Computed values

NaCl-type SbSc was studied in PBEsol, where its mean atomic volume equals 24 Å³ per atom. Experiment gives it a volume of 24.87 Å³/atom (diffraction).
B2 AlNi (#221) was studied in MS2, where its mean atomic volume equals 12 Å³ per atom. Experimentally, it has a volume of 11.96 Å³/atom (diffraction).
CsCl-type BrRb was studied in PBE, where its mean atomic volume equals 37 Å³ per atom. Experimentally, BrRb (Fm-3m) has a volume of 40.65 Å³/atom (diffraction).
Within r2SCAN, Cu (#225) (at 16 GPa) is found to have a mean atomic volume of 11 Å³ per atom. Experimentally, Cu (Fm-3m) at ambient pressure has a volume of 11.49 Å³/atom (180 K, diffraction).
ordered AlAs₀.₅Sb₀.₅ (#115) (+0.75% biaxial strain in the (001) plane) was studied in r2SCAN, where its mean atomic volume equals 26 Å³ per atom.
Within PET-OMat-S (machine-learned potential), L12 LaPd₃ is found to have a mean atomic volume of 19 Å³ per atom. In experiments on it, the volume is 18.89 Å³/atom (diffraction).
Within LDA, NbRu₂Al intermetallic (#123) is found to have a mean atomic volume of 14 Å³ per atom. When NbRu2Al (Fm-3m) is measured, the volume is 14.43 Å³/atom (diffraction).
Within EAM (force field), gamma-TiCu (P4/nmm) (at 4.5 GPa) is found to have a mean atomic volume of 14 Å³ per atom. Measurements on TiCu (P4/nmm) at ambient pressure find a volume of 14.22 Å³/atom (diffraction).
Within PBEsol, niobium oxide (NbO) (#221) is found to have a mean atomic volume of 12 Å³ per atom. Measurements on it find a volume of 12.44 Å³/atom (diffraction).
fluorite-type LaH2 (Fm-3m) was studied in r2SCAN, where its mean atomic volume equals 15 Å³ per atom. Experimentally, LaH2 (Fm-3m) has a volume of 15.00 Å³/atom (diffraction).
otavite (CCdO₃) (at 6 GPa) was studied in PET-OMAD-S (machine-learned potential), where its mean atomic volume equals 11 Å³ per atom. In the lab, CCdO3 (R-3c) at ambient pressure shows a volume of 11.39 Å³/atom (diffraction).
Within Stillinger-Weber (force field), ordered CdS₀.₅Te₀.₅ (#156) is found to have a mean atomic volume of 29 Å³ per atom.